First-principles data

L12 TiCo3 in Pm-3m, +1.5% biaxial strain in the (001) plane by MEAM (force field) → softest optical mode frequency at q = 0 (negative if unstable) 166.7 cm-1
SnZnSeTe in P63mc by SCAN (remark: doubtful: it includes the strain energy of another functional's geometry) → E_f -0.36 eV per atom
InGaS3 in P63/mmc by LDA → E_f -0.60 eV per atom
stannite-type copper cadmium tin selenide by PET-OMAD-S+D3(BJ) (machine-learned potential) → volume per atom 23.2 Å^3/atom; vs lab value: volume = 24.26 Å³/atom (diffraction)
Zr4TiZn in P4/mmm by optB88-vdW → electronic DOS in a window of about ±0.2 eV centered on the Fermi energy 1.213 states/eV per atom
SrCaAsI in R3m by LMBJ → conduction-band effective mass 0.52 m₀
GeSi5C2 in Pmm2 by HSE06 (remark: doubtful) → calculated band gap 0.21 eV
CsCl-type NiMn, uniaxial strain ε = +1.5% along [001] by MEAM (force field) (remark: without LO-TO splitting) → maximum zone-center phonon frequency (no LO-TO splitting) 320 cm-1
chalcopyrite Ga2AsP by PBEsol → volume per atom 21.3 Å^3/atom
CsTaN2 in I-42d by MS-B86bl → volume per atom 22.1 Å^3/atom
PbGe9 in R3m by PBEsol → softest optical mode frequency at q = 0 (negative if unstable) 28.14 cm-1
Nb3Pd2 in I4/mmm, (001) biaxial strain, ε = -1.5% by HSE06 → calculated band gap 0.00 eV